Computed values

RbCuC2 (P4/mmm) / PBEsol / theoretical bandgap: 1.8 eV
rhombohedral Ru3 Sb2 Ti2 (R3m) / PBEsol0 / theoretical bandgap: 1.7 eV
LiNbO3-type magnesium titanate / r2SCAN / theoretical bandgap: 3.8 eV [measured: MgTiO3 (R-3): band gap = 3.7 eV (298 K)]
hexagonal Ag2 Al1 Ga1 O4 (P6̄m2), 2 + 2 superlattice / r2SCAN / theoretical bandgap: 1.4 eV
CuAu-type copper indium diselenide / MS2 / theoretical bandgap: 0.0 eV [measured: CuInSe2 (tetragonal, I-42d): band gap = 1.01 eV (direct)]
monoclinic Cu4 Pd3 Pt3 (P2/m), 1 + 1 superlattice / HISS / theoretical bandgap: 0.0 eV
TaSe₂ (tantalum diselenide), 2D sheet / HSE06+D3(BJ) / theoretical bandgap: 0.0 eV
monoclinic S1 Se3 Ti1 Zr1 (Cm) / HISS / theoretical bandgap: 0.8 eV
In4SeS (Amm2) / HSE12s / theoretical bandgap: 0.0 eV
Ta3Ti3Ge2 (R32), 1 + 1 superlattice / SCAN+rVV10 / theoretical bandgap: 0.0 eV
hexagonal Co1 Mn6 Ni1 (P6̄m2), 1 + 1 superlattice / PBEsol+DMFT / theoretical bandgap: 0.0 eV
BaMg2AuCd (I4mm) / HSE06 / theoretical bandgap: 0.0 eV
trigonal Ag1 Al2 Au1 S4 (P3m1), 1 + 1 superlattice / r2SCAN / theoretical bandgap: 1.8 eV
rhombohedral Bi1 Ru3 Sb1 Ti2 (R3m), 1 + 1 superlattice / MVS / theoretical bandgap: 0.3 eV
TiWMn (I4mm) / PBEsol+DMFT / theoretical bandgap: 0.0 eV
beta-CuCNS (P6₃mc) / HSE06 / theoretical bandgap: 3.5 eV [measured: band gap = 3.6 eV]